Computed values

We ran MACE-MPA-0 (machine-learned potential) on AgInTe2 in No. 122 (-0.8% (100) biaxial strain) and found that its min. optical phonon freq. at Γ (imag. as negative) is 28.07 cm⁻¹. We ran PET-OMat-S (machine-learned potential) on HgSb2Te2Cl2 in No. 12 (remark: without LO-TO splitting) and found that its highest optical phonon frequency at Γ is 175 cm⁻¹. We ran GGA-PBEsol on ScIn2N3 in No. 164 (-0.5% (0001) biaxial strain) and found that its computed minimum direct band gap is 1.197 eV. When BaRhAu2 in R-3m is calculated with GGA-PBEsol, the heat of formation is -0.29 eV/atom. When V4C2AsP3 in No. 6 is calculated with r²SCAN+D3(BJ), the density of states N(E) averaged over approximately E_F ± 0.4 eV is 0.412 states/eV per atom and the highest Γ-point phonon frequency of the simulation cell is 669.1 cm⁻¹. We ran PBEsol+D3(BJ) on CsAlC2S5O in No. 1 and found that its heat of formation is -0.69 eV/atom. We ran SevenNet-0 (machine-learned potential) on Ir3Ge in No. 140 and found that its bulk modulus B_0 is 281 GPa. As measured, KScS2 (R-3m) has a volume of 22.76 Å³/atom (292 K, diffraction). We ran GGA-PBEsol on KScS2 in P-3m1 and found that its average volume per atom is 22.6 Å³ per atom. We ran GGA-PBEsol on TaNbMo in No. 74 and found that its average volume per atom is 17.4 Å³ per atom. We ran r²SCAN on BaPbF4 in No. 123 and found that its conduction-band effective mass is 0.53 mₑ. In experiments on SnI2 (layered 2H-PbI2 type (1T) monolayer, P-3m1), the band gap is 2.94 eV (monolayer, film, scanning tunnelling spectroscopy). We ran GW (G₀W₀@PBE) on SnI2 in No. 166 and found that its computed minimum direct band gap is 2.639 eV. When HgAsP in R3m is calculated with vdW-DF3-opt2, the average volume per atom is 25.2 Å³ per atom. We ran PBEsol+D3(BJ) on AuAlF6 in No. 148 (remark: doubtful: a missing or small moment may come from starting with too little spin, or none) and found that its density of states N(E) averaged over approximately E_F ± 0.2 eV is 1.274 states/eV per atom. When BeCd2ZnTe4 in R3m is calculated with r²SCAN (remark: without LO-TO splitting), the highest optical phonon frequency at Γ is 460 cm⁻¹. When ordered ScMg0.25Zn0.75Sn in No. 44 is calculated with GGA-PBEsol, the heat of formation is -0.47 eV/atom. We ran r²SCAN on HfZr2SiO8 in No. 111 and found that its static dielectric constant ε_0 is 19.0. We ran GGA-PBEsol on TlCdRhF6 in No. 149 and found that its min. optical phonon freq. at Γ (imag. as negative) is 49.03 cm⁻¹, its average high-frequency dielectric constant is 2.936 and its directionally averaged long-wavelength refractive index is 1.713. We ran SevenNet-0 (machine-learned potential) on MgLu2O4 in No. 64 and found that its min. optical phonon freq. at Γ (imag. as negative) is -162.5 cm⁻¹. When Cu2In in No. 227 is calculated with HISS, the min. optical phonon freq. at Γ (imag. as negative) is 68.56 cm⁻¹. We ran DD-r²SCANH on ScTaO4 in No. 14 and found that its computed energy gap is 4.89 eV. When Sr3Ga2O6 in I4/mmm is calculated with LDA, the heat of formation is -2.81 eV/atom. We ran r²SCAN on HfZrCoNi in No. 38 (+2% (001) biaxial strain) and found that its min. optical phonon freq. at Γ (imag. as negative) is 111.1 cm⁻¹. We ran GGA-PBEsol on MgVFe4 in No. 216 (remark: doubtful) and found that its bulk modulus B_0 is 162 GPa. We ran HSE06 on Zn2Ga2Sn in No. 164 (remark: doubtful: it relaxed to a cell whose proportions differ from the given one's by over 8%) and found that its heat of formation is 0.12 eV/atom. When SrZnPdGe2 in No. 119 (constrained to the SrMgPdGe2 lattice) is calculated with r²SCAN, the density of states N(E) averaged over approximately E_F ± 0.2 eV is 0.361 states/eV per atom, the ħω_p (directional average) is 4.653 eV, the ab-plane unscreened plasma frequency is 4.638 eV, the ω_p ∥ c is 4.682 eV, the directionally averaged resistivity–mean free path product is 16.78 10⁻¹⁶ Ω m² and the ρ_0λ within the basal plane is 17.34 10⁻¹⁶ Ω m². When tetragonal SrC2 (-0.5% (100) biaxial strain) is calculated with PBE0, the computed minimum direct band gap is 4.507 eV. When V2CdCl6 in C2/m is calculated with r²SCAN+D3(BJ) (remark: not the ground state), the Hill-averaged shear modulus G_H is 12.98 GPa, the Young's modulus E in the Hill approximation is 33.18 GPa, the largest atomic spin magnetic moment is 2.622 μ_B and the Hill-averaged Poisson ratio is 0.278. We ran PBEsol+DMFT on Cr2CSn in No. 194 (constrained to the V2CSn lattice) and found that its computed energy gap is 0.00 eV. When CdHg2STe2 in P3m1 is calculated with PET-OMat-S (machine-learned potential), the heat of formation is -0.26 eV/atom. When Ca2LaSc in No. 99 is calculated with HSE06, the heat of formation is 0.07 eV/atom. When LaSnSbO6 in No. 149 is calculated with r²SCAN, the average volume per atom is 14.3 Å³ per atom. We ran r²SCAN+SOC on HfScZnGa in I-4m2 (on the lattice of HfTiZnGa) and found that its density of states N(E) averaged over approximately E_F ± 0.2 eV is 0.644 states/eV per atom and its Fermi-surface average of v_F is 3.598 10⁵ m/s.